Simulation summary

formula, symmetry, system, theory, remark, result, expt.
Hf2TiS4Se2, P3m1, -, r2SCAN+D3(BJ), -, ΔHf -1.67 eV per atom, -
Ca3SSe2, P-3m1, -, WC, -, theoretical smallest valence-to-conduction band gap at the same k-point 2.846 eV, -
intermetallic TiNbMoCu, F-43m, +0.5% (001) biaxial strain, PET-MAD-S 1.6 (machine-learned potential), -, V/N 15.4 A^3/atom, -
ordered In0.5Al0.5Sb, P4/mmm, -, optB88-vdW, doubtful, average Fermi velocity 7.999 10⁵ m/s, -
SbF3, Cmcm, -, PET-MAD-S 1.6 (machine-learned potential), -, V/N 14.7 A^3/atom, SbF3 (Ama2): volume = 16.76 Å³/atom (diffraction)
Ga3AlPAs3, P3m1, -, r2SCANh, -, theoretical bandgap 1.79 eV, -
intermetallic NbAu2, I4/mmm, -, BLYP, -, electronic DOS in a window of about ±0.2 eV centered on the Fermi energy 0.719 states/eV per atom; average Fermi velocity 5.992 10⁵ m/s, -
anti-CdI2-type W2C, -, -, BEEF-vdW, -, ΔHf 0.03 eV per atom, formation enthalpy = -26.4 kJ/mol (298 K)
gold copper silicide (Au2CuSi), P4/mmm, -, MACE-MPA-0 (machine-learned potential), without LO-TO splitting, ω_max(Γ) 162 cm^-1, -
MgZn3S2Te2, C2, -1.6% uniaxial strain along [100], evGW0@r2SCAN, -, theoretical smallest valence-to-conduction band gap at the same k-point 3.046 eV, -
strontium magnesium selenide (Sr4MgSe5), R-3m, -, r2SCAN meta-GGA, -, directionally averaged hole effective mass (harmonic mean) 0.550 mₑ, -
platinum mercury fluoride (PtHgF6), R-3, -, DFT (PBEsol), -, me* 2.23 mₑ, -